DFT results

manganese selenide (MnSe) (P6_3/mmc, no. 194), +3.6% biaxial strain in the (11-20) plane by MACE-MPA-0 (machine-learned potential) (remark: not the ground state) => volume 20.9 Å³ per atom [measured: unstrained MnSe (P63mc): volume = 24.70 Å³/atom (diffraction)]
CaGa4O7 (C2/c, no. 15), +2% biaxial strain in the (001) plane, other dimensions held by PBE+D3 (remark: doubtful) => hole mass (harmonic mean over directions) 1.736 m_e
MgNi3O4 (R-3m, no. 166), +2.4% biaxial strain in the (11-20) plane by DFT-PBEsol => volume 9.1 Å³ per atom
BaTi2NbO6 (R32, no. 155), at 6 GPa by DFT-PBE => density of states within about 0.2 eV of the Fermi level 0.801 states/eV per atom
ScGa2BN4 (Pm, no. 6) by mBJ (remark: doubtful) => hole mass (harmonic mean over directions) 1.820 m_e
RuIrGeSi (Pmn2_1, no. 31) by WC => density of states within about 0.2 eV of the Fermi level 0.316 states/eV per atom
niobium phosphide (NbP) (P-6m2, no. 187), -0.75% biaxial strain in the (0001) plane by WC => density of states within about 0.2 eV of the Fermi level 0.236 states/eV per atom, mean Fermi velocity 3.081 10⁵ m/s
PdTiSi2 (Pmn2_1, no. 31) by DFT-PBEsol => volume 15.1 Å³ per atom